| formula | symmetry | expt. | functional | result |
|---|---|---|---|---|
| trigonal ordered MoSe<sub>0.5</sub>S<sub>1.5</sub> | P3m1, No. 156 | MoSe0.5S1.5 (alloy, P63/mmc): optical gap 1.79 eV (1 layer, photoluminescence) | DFT-HSE06 | calculated least direct gap 1.62 eV; calculated band gap with spin-orbit coupling 1.15 eV |
| Bi2CoMnO6 | C2/c | - | r2SCAN+U | calculated least direct gap 1.42 eV |